Calculated properties

According to PET-OMAD-S (machine-learned potential), the hafnium titanium nitride Hf2TiN3 (space group C2/m, #12) (ordered, space group Immm) has a volume of 10.7 Å³/atom.
At the optB88-vdW level, Ag2CoAl (space group P3m1) (at 2.5 GPa) shows a net moment of 0.25 μB/atom.
According to optB86b-vdW, a two-dimensional structure of tantalum ditelluride has a density of states within about 0.2 eV of the Fermi level of 0.720 states/eV per atom.
At the rSCAN level, CuSScTe (space group Pmm2, #25) (uniaxial strain ε = -1% along [001]) shows a volume of 21.5 Å³/atom.
According to PBEsol, geversite (platinum diantimonide) has a density of states within about 0.4 eV of the Fermi level of 0.176 states/eV per atom.
At the LDA level, 4H-GeC (space group P63mc) (-1% biaxial strain in the (0001) plane) shows a lowest optical phonon at the zone centre (negative if imaginary) of 124.6 cm⁻¹.
According to r2SCAN, ordered Zr0.5Ti0.5O2 (space group Pmn21, #31) (shear strain of +2.25% between the [100] and [010] directions) has a calculated band gap of 3.81 eV. Experiment gives unstrained Zr0.5Ti0.5O2 (alloy, Pbcn) a band gap of 3.65 eV (diffuse reflectance at room temperature).
At the PBE level, fluorite-type SrCl2 (space group Fm-3m) (remark: without LO-TO splitting) shows a top optical phonon of 172 cm-1.